Simulation summary

Crystal  Space group  System  Method  Remark  Result  experiment
Si–H bond cleavage in the silicon cluster model Si(SiH$_{3}$)F$_{2}$-H by OH⁻ in aqueous solution  -  3 further explicit waters, etchant at 1 mol/L, associative path  ωB97M-V/SMD//B3LYP-D4  this method missed its lab check; no saddle was found, so a constrained structure stands in for it; in ωB97M-V/SMD it lies below a neighboring minimum, so is no barrier from that side  activation free energy ΔG‡ from the isolated reactants to TS1 at 25 °C (H transfer with formation of the Si-O bond) 33.5 kJ mol⁻¹  -
amorphous In-Ga-O with In:Ga = 1:5  -  O vacancy (charge +1; the missing O was bonded to 4 Ga; nearest metals Ga at 1.9 Å, Ga at 2.1 Å, Ga at 2.4 Å, Ga at 2.4 Å and Ga at 3.2 Å)  DFT-HSE06  not checked against measurements; a learned potential made the glass  energy relative to the average of the states with one more and one fewer electron (positive means this form is never stable) 0.91 eV  -
elementary step SiH$_{2}$N(CH$_{3}$)$_{2}$* + * → N(CH$_{3}$)$_{2}$* + SiH$_{2}$* on Si-terminated CoSi$_{2}$(111)  -  -  rev-vdW-DF2  not checked against measurements  ΔE$_{rxn}$ (species adsorbed separately) 0.31 eV  -
Si(110) with a full monolayer of H, one bound to each top Si atom  -  Mo atom (in Cl2HMoO2; bonded to 2 O, H and 2 Cl) of reacted MoO2Cl2 (turned into Cl2HMoO2 (with H from the slab, on Si)), coverage 0.80 per nm²  r2SCAN ΔSCF on r2SCAN+rVV10 geometries  its lab check passed, but had no case like this; its calibration, in a metal, may not carry over; other products may be lower; less sure, as electrons probably drifted into a level that the hole pulls down; less sure for a transition metal in a compound  BE(Mo 3d5/2) relative to E$_{vac}$ of the surface prior to adsorption (single-line experimental calibration) 235.66 eV  -
bare (10-10) face of AlN  -  C atom (in C3H7O; bonded to H, O and 2 C) of reacted iPrOH (split into C3H7O (on Al) and H (on N)), coverage 1.08 per nm²  PBEsol ΔSCF on r2SCAN+rVV10 geometries  not checked against measurements; other products may be lower  core-level C 1s binding-energy shift (relative to C bonded to H, O and 2 C in gaseous iPrOH) -1.37 eV  -
(111)-stacked superlattice of MgO and BeO, both in the sodium chloride structure  -  3 and 1 cation planes in turn, stress-free, space group C2/m, pseudocubic axes a ≤ b ≤ c  r2SCAN+rVV10  not checked against measurements; the rock-salt cell is probably only metastable  a 3.916 Å; lattice parameter b 4.281 Å; lattice parameter c 4.281 Å; volume per f.u. 17.92 Å³; maximum deviation from 90° of the angles between lattice vectors 1.7 °  -
[FeCl$_{2}$(H$_{2}$O)$_{4}$]⁺(aq)  -  octahedral, sextet  ωB97M-V/SMD//B3LYP-D4 with no outer waters  -  IAO-derived charge on the iron atom 1.79 e; mean IAO ligand charge ⟨q(Cl)⟩ -0.62 e; average intrinsic atomic orbital (IAO) charge per coordinated water molecule 0.11 e; max q$_{IAO}$(H) 0.445 e; atomic spin population of iron 4.26  -
silicon oxycarbide (amorphous, 9 at% C, 0 at% H, model formula Si$_{42}$C$_{10}$O$_{64}$)  -  reaction Si-C + NH3 → Si-NH2 + H-C of one molecule with one Si-C bond, at one 1.89 Å bond picked as typical, with the attacked Si bonded to 3 O and 1 C, and the leaving C to 4 Si at angles of 107°, 114° and 117° to the bond, in the product  r2SCAN+rVV10  the glass is a bond-switching model  internuclear distance r between the attacked silicon and the leaving carbon 3.12 Å; interatomic distance from the attacked Si center to the N of the reacting molecule 1.70 Å; N(molecule)–H(transferred) distance 2.20 Å; internuclear distance r from the migrating H to the leaving-group C 1.07 Å  -
C  Fd-3m  Pb on C's site  DFT-HSE06  not converged with the cell's size  zero-phonon energy for electron capture at a centre of charge +1 5.07 eV; Franck–Condon shift for electron capture at charge +1 0.18 eV; average phonon energy for electron capture in charge state +1 143 meV; HR factor S, lower limit (e⁻ capture, charge state +1) 1.3; classical activation energy for non-radiative electron capture by a centre of charge +1 32.40 eV; PL band maximum ħω_max for radiative capture of a CBM electron in charge state +1 4.88 eV  -
amorphous 1:4:1 indium-gallium-zinc oxide  -  O atom (bonded to 2 In and 2 Ga at 1.95 to 2.29 Å), defect-free, quenched sample 2  LAK on r2SCAN geometries  such values missed their lab check; a learned potential made the glass  ¹⁷O quadrupole coupling constant (C_Q) -2.55 MHz  -
quartz (SiO$_{2}$)  P3$_{2}$21, trigonal  O–P complex (O$_{\mathrm{i}}$–P$_{\mathrm{Si}}$), charge +1, C1 symmetry, local vibrational mode: the 2nd highest of 2, shared by the defect's P and O, in a phonon gap  DFT-r2SCAN  -  fraction of the mode's kinetic energy localized on the defect's O atom 0.34; normalised kinetic energy distribution (KED) weight in the mode for a neighbouring O atom 1.47 Å away from the defect's O 0.32; fraction of the mode's kinetic energy localized on the defect's P atom 0.20; tilt of the defect O atom's oscillation direction away from the c-axis 81 °  -
wurtzite-type GaN with calcium substituted on 4.17% and hafnium on 4.17% of the cation sites  -  stress-free, one quasi-random Ga44Ca2Hf2N48 cell, single domain  DFT-PBEsol  not checked against measurements  elastic tensor component C$_{11}$ 311 GPa; elastic tensor component C$_{12}$ 128 GPa; elastic tensor component C$_{13}$ 101 GPa; elastic tensor component C$_{33}$ 324 GPa; elastic tensor component C$_{44}$ 82 GPa  -
Mo(110) at a terrace loading of 3.6 F/nm²  -  etch step *MoF4 + *F → MoF5(g) (the Mo is an adatom, and takes F from the terrace), 1.12 nm² cell  r2SCAN+rVV10  not checked against measurements; a higher saddle may lie on the way; the open-shell product is less sure  max_(i<j) (E$_{j}$ − E$_{i}$) along the reaction path, including desorption 5.54 eV  -
ZrHfO$_{4}$  Cmmm, orthorhombic  Y on the Zr site (Y$_{\mathrm{Zr}}$)  r2SCAN with HSE06 band edges  a further charge may be stable; this method missed its lab check  most positive stable charge state 0.00 e; minimum stable charge q$_{min}$ -1 e  -
InAg$_{2}$Y  Fm-3m, cubic  -  DFT-r2SCAN  -  a 6.953 Å  a = 6.914 Å (diffraction)
H-covered (0001) surface of GaN  -  reaction GeH4(g) + H* → GeH3* + H2(g) (exchange with a surface group; the molecule's H atom bonds to the surface group's H atom, and the rest of the molecule stays on the surface) at a surface Ga atom, H on three top atoms in four, 1.05 nm² cell  RPBE//r2SCAN+rVV10  not checked against measurements  activation energy from the adsorbed state 1.47 eV; saddle-point energy relative to the separated reactants 1.40 eV; reverse barrier height with respect to the products in their adsorbed state 1.38 eV  -
Ru(0001) (clean)  -  band of the antisymmetric deformation of CH3 bonded to three Ru (the lower in wavenumber of 2 such; one mode per cell) at the reacting site before the step Me* + H* → CH4 (earlier: CH4 dissociates at a bond to H), 1.0 nm² cell  rev-vdW-DF2  not checked against measurements  absolute IR intensity A per cell (E-field perpendicular to the surface) 0.9 km/mol  -
AlNi  Pm-3m, cubic  under a constant hydrostatic pressure of 8 GPa, in tension along [100], other stresses relaxed, stress and strain counted from the hydrostatic state  DFT-r2SCAN  past the first instability in r2SCAN  volume change at 55% tensile strain 20.1 %; volume change at 57.5% tensile strain 21.7 %; volume change at 60% tensile strain 23.3 %; volume change at 62.5% tensile strain 24.9 %; volume change at 65% tensile strain 26.5 %; volume change at 67.5% tensile strain 28.0 %  -
amorphous In-Ga oxide (In:Ga = 1:2)  -  Ga atom (neighbours O at 1.77, 1.78 and 1.82 Å; nearest metal Ga at 3.20 Å; 2.11 Å from the defect) at an O vacancy (charge +2; the missing O was bonded to 2 In and 1 Ga; nearest metals Ga at 2.1 Å, In at 2.4 Å, In at 2.7 Å, Ga at 3.0 Å and Ga at 3.4 Å)  HSE06 on r2SCAN geometries  such values missed their lab check; a learned potential made the glass  ⁷¹Ga NMR quadrupolar coupling parameter C_Q 63.6 MHz; electric-field-gradient (EFG) asymmetry η 0.10  -
amorphous In-Ga-Zn oxide (In:Ga:Zn = 1:1:4)  -  Zn atom (bonded to 5 O at 1.94 to 2.46 Å), defect-free, quenched sample 4  HSE06 on r2SCAN geometries  such values missed their lab check; a learned potential made the glass  ⁶⁷Zn NMR quadrupolar coupling parameter C_Q -24.4 MHz  -
loss of one I atom from adsorbed AlH(CH$_{3}$)I to the surface, forming AlH(CH$_{3}$)* and I*, on Al-terminated CuAl$_{2}$(001) (θ phase)  -  -  rev-vdW-DF2  this method missed its lab check; an earlier saddle may be higher  activation barrier relative to the adsorbed reactant 0.13 eV; energy of the activated complex relative to the reactant in the gas phase -1.75 eV  -
an isolated pair of neutral Cd and Ba atoms  -  lowest electronic state found, relative to the separate atoms  scalar-relativistic Hartree-Fock  not checked against measurements  two-body interaction energy at 0.8 Å separation 754.9 eV; two-body interaction energy at 0.9 Å separation 478.8 eV; two-body interaction energy at 1 Å separation 303.8 eV; two-body interaction energy at 1.1 Å separation 195.7 eV; two-body interaction energy at 1.2 Å separation 129.3 eV; two-body interaction energy at 1.3 Å separation 87.74 eV  -
rutile GeO$_{2}$  P4$_{2}$/mnm, tetragonal  Co on the Ge site (Co$_{\mathrm{Ge}}$), in its lowest form at each charge  DFT-HSE06  the supercell may bias an open shell's anisotropy; not checked against measurements  CTL (0/-1) referenced to the valence band edge, cell volume changed hydrostatically by -1.5% 1.201 eV; CTL (0/-1) referenced to the valence band edge, cell volume changed hydrostatically by +1.5% 1.107 eV; ε(0/-1) − E$_{VBM}$ at -2% biaxial (001) strain 1.270 eV; ε(0/-1) − E$_{VBM}$ at +2% biaxial (001) strain 1.058 eV; thermodynamic transition level ε(0/-1) relative to the valence band maximum, uniaxial stress along [100] giving -1% strain 1.176 eV; thermodynamic transition level ε(0/-1) relative to the valence band maximum, uniaxial stress along [100] giving +1% strain 1.146 eV  -
unmodified cobalt (0001)  -  ordered monolayer of the phosphonic acid C11H23O3P (R-PO(OH)2 → RPO3H* + ½ H2, R = undec-10-enyl), 3.81 molecules per nm², 1 per cell  BEEF-vdW on rev-vdW-DF2 geometries  this kind of calculation missed its lab check; such changes were mostly too negative  WF shift vs. uncoated substrate -1.14 eV  -
β-Si$_{3}$N$_{4}$  -  N-on-Si antisite (N$_{\mathrm{Si}}$), net spin 0 μB at charge -1 and 1 μB at charge -2  HISS  such values missed their lab check  vertical PL energy, conduction band electron captured by the defect at q = -1 2.05 eV; vertical defect-to-conduction-band transition energy, initial charge -2 4.55 eV; photon energy of vertical emission on hole capture at charge -2, if radiative 2.07 eV; vertical optical transition energy for hole ionization at q = -1 4.58 eV  -
gaseous sulfur dioxide (SO2)  -  O atom (bonded to S; one of 2 alike), isolated molecule  RPBE ΔSCF on r2SCAN+rVV10 geometries  -  binding energy E$_{b}$ of the oxygen 1s level with respect to the vacuum level on a scale anchored to one measured peak 539.74 eV; XPS chemical shift of O 1s vs. O bonded to 2 H in H$_{2}$O(g) -0.16 eV  -
the gas-phase reaction BMe2(NHMe) → BHMe2 + HN=CH2  -  -  transition-state theory on PBE0-D3(BJ)  not checked against measurements; the saddle lies below the separated products  lg(k∞/s⁻¹) at T = 200 °C -15.8; lg(k∞/s⁻¹) at T = 300 °C -10.7; lg(k∞/s⁻¹) at T = 400 °C -7.2  -
conversion of adsorbed Ir(CH$_{3}$)F$_{5}$ and adsorbed hydrogen into adsorbed IrF$_{5}$ and adsorbed CH$_{4}$ on Al/Ir-terminated IrAl(110)  -  -  optB88-vdW//rev-vdW-DF2  this method puts whole depositions too far uphill  ΔE$_{rxn}$ (species adsorbed separately) -1.29 eV  -
amorphous InGaZnO4 of low density (5.24 g/cm³)  -  O atom (bonded to 1 In and 3 Zn; 3.28 Å from the defect) at interstitial H (charge -1; as a hydroxyl; nearest metals Zn at 2.7 Å, In at 2.8 Å, Ga at 2.8 Å, In at 3.0 Å and Zn at 3.1 Å)  LAK on r2SCAN geometries  such values missed their lab check; a learned potential made the glass; metals trap two of the electrons, and in HSE06 such forms are almost never as stable as charge +1; includes a lasting rearrangement of the glass  ¹⁷O quadrupole coupling constant (C_Q) 1.93 MHz  -
gas-phase ion-pair formation e⁻ + n-C4H10 → nBu⁺ (rearranged) + H⁻ + e⁻  -  parent molecule: butane  r2SCAN-D4//ωB97X-D3(BJ)  not checked against measurements  E$_{th}$ (thermochemical, 0 K) 10.48 eV  -
a-Ga$_{2}$O$_{3}$  -  Ga atom (bonded to 4 O; 3.92 Å from the defect) at interstitial H (charge +1; as a hydroxyl; nearest metals Ga at 2.3 Å, Ga at 2.4 Å, Ga at 2.5 Å, Ga at 2.7 Å and Ga at 3.1 Å)  DFT-r2SCAN  such values missed their lab check; a learned potential made the glass  ⁷¹Ga NMR quadrupolar coupling parameter C_Q 20.1 MHz; electric-field-gradient (EFG) asymmetry η 0.43  -
amorphous Ga-Zn oxide (Ga:Zn = 1:5)  -  O atom (bonded to 1 Ga and 2 Zn at 1.90 to 1.96 Å), defect-free, quenched sample 2  DFT-r2SCAN  such values missed their lab check; a learned potential made the glass  ¹⁷O quadrupole coupling constant (C_Q) 5.79 MHz; electric-field-gradient (EFG) asymmetry η 0.87  -